At the vdW-DF-cx level, Sn5S4Se (space group R-3m) shows a volume per atom of 24.4 A^3/atom.

At the r2SCAN level, CaPtSn (space group P4/nmm) (remark: without LO-TO splitting) shows a maximum zone-center phonon frequency (no LO-TO splitting) of 199 cm^-1.

At the rSCAN level, TiGeAs (space group P4/nmm) shows a mean density of states in a window of roughly ±0.2 eV centred on E<sub>F</sub> of 0.368 states/eV per atom.

At the r2SCAN level, Na<sub>2</sub>YGaS<sub>4</sub> (space group I-4) shows a formation energy of -1.49 eV/atom.

According to r2SCAN, Sr<sub>4</sub>In<sub>6</sub>O<sub>12</sub>Te (space group I-43m) has a static k value of 9.5.

According to PET-OMat-S (machine-learned potential), HgZn3Se3Te (space group P3m1) has a formation energy of -0.49 eV/atom.

At the HISS+SOC level, rock salt hafnium carbide shows a mean density of states in a window of roughly ±0.2 eV centred on E<sub>F</sub> of 0.091 states/eV per atom.

According to r2SCAN, scandium(III) sulfide (Sc<sub>2</sub>S<sub>3</sub>) (space group Pbcn) has a frequency of the lowest Γ-point optical mode (negative values denote imaginary frequencies) of 60.97 cm^-1.

At the r2SCAN level, wurtzite aluminum phosphide (space group P6<sub>3</sub>mc) (P = 2 GPa) shows a (V − V<sub>0</sub>)/V<sub>0</sub> of -2.085 %.

At the rMS-RPBEl level, ScZr<sub>3</sub> (space group Pmm2) shows a volume per atom of 23.7 A^3/atom.

According to PBEsol, Ca<sub>2</sub>Mg<sub>2</sub>AsS<sub>2</sub>Cl (space group Imm2) has a volume per atom of 21.3 A^3/atom.

According to PBEsol, CsCuPo (space group P4/nmm) has a frequency of the highest optical mode at Γ in the computed cell of 114.2 cm^-1.

At the PBEsol level, MgCd<sub>2</sub>As<sub>2</sub> (space group P-3m1) (remark: without LO-TO splitting) shows a maximum zone-center phonon frequency (no LO-TO splitting) of 202 cm^-1.

At the MS-B86bl level, ScInAlN<sub>3</sub> (space group P3m1) (P = 4 GPa) shows a volume per atom of 10.8 A^3/atom.

At the CHGNet 0.3.0 (machine-learned potential) level, silica (SiO<sub>2</sub>) (space group C2) (+1.5% [100] uniaxial strain, lateral dimensions fixed) shows a strain energy of 1.005 meV/atom and a σ (uniaxial, tension positive) of 1.268 GPa.

According to r2SCAN, Ti<sub>2</sub>Pt<sub>2</sub>GeSi (space group P-4m2) (+1.2% isotropic strain within the (001) plane) has a lattice strain perpendicular to the (001) planes of -1.384 %.

At the HSE06 level, Sc<sub>2</sub>AlTl (space group Fm-3m) shows a computed energy gap of 0.00 eV.

At the PET-MAD-S 1.6 (machine-learned potential) level, Ga<sub>3</sub>AlSbAs<sub>3</sub> (space group Amm2) shows a formation energy of -0.41 eV/atom.

According to r2SCAN, BeHgS<sub>2</sub> (space group I-42d) has a hole conductivity effective mass (directional harmonic mean) of 0.534 m0.

According to r2SCAN, GaAlNP (space group P3m1) (P = 3 GPa) has a (V − V<sub>0</sub>)/V<sub>0</sub> of -2.496 %.

At the PBEsol+D3(BJ) level, MgIn<sub>2</sub>SnAs<sub>4</sub> (space group I-42m) (P = 0.5 GPa) shows a volume per atom of 26.7 A^3/atom.

At the evGW@r2SCAN level, In<sub>3</sub>AlAs<sub>2</sub>Sb<sub>2</sub> (space group Pmm2) (uniaxial strain ε = +2% along [010]) shows a computed smallest direct gap of 0.455 eV.

At the HSE06 level, Pb<sub>4</sub>Se<sub>2</sub>TeS (space group Cm) shows a computed energy gap of 0.95 eV.

At the HSE06 level, HgSnAs<sub>2</sub> (space group I-42d) shows a volume per atom of 28.5 A^3/atom.

According to PBEsol, TaIr<sub>3</sub>Al<sub>2</sub> (space group P4/mmm) has a volume per atom of 14.1 A^3/atom.

At the PBEsol level, Cu<sub>3</sub>AsS<sub>4</sub> (space group P-43m) (uniaxial strain ε = +2% along [110]) shows a mean density of states in a window of roughly ±0.2 eV centred on E<sub>F</sub> of 0.326 states/eV per atom, a strain energy of 1.673 meV/atom and a σ (uniaxial, tension positive) of 1.505 GPa.

At the PET-OMAD-S (machine-learned potential) level, Ga6Sb3SeS2 (space group C2/m) shows a Debye temperature (elastic) of 198.2 K.

At the HSE06+D3(BJ) level, Zr4Te3Se5 (space group Cm) (remark: doubtful: it includes the strain energy of another functional's geometry) shows a mixing enthalpy with respect to P-3m1 ZrTe<sub>2</sub> and P-3m1 ZrSe<sub>2</sub> of 14.04 meV/atom.

Experimentally, PbMoO4 (I41/a) has a volume of 14.88 Å³/atom (diffraction). According to PET-OMat-S (machine-learned potential), scheelite-type lead molybdate has a volume per atom of 15.5 A^3/atom.

At the MS2 level, YCo2Si2 (space group I4/mmm) (on the lattice of YAu2Si2) shows a magnetic moment of 0.37 μB/atom.

At the HSE06 level, Mg<sub>3</sub>Te<sub>2</sub>Cl<sub>2</sub> (space group I2<sub>1</sub>3) shows a formation energy of -1.33 eV/atom.

At the r2SCAN+SOC level, Ta<sub>5</sub>Zn (space group P-62m) shows a volume per atom of 17.7 A^3/atom.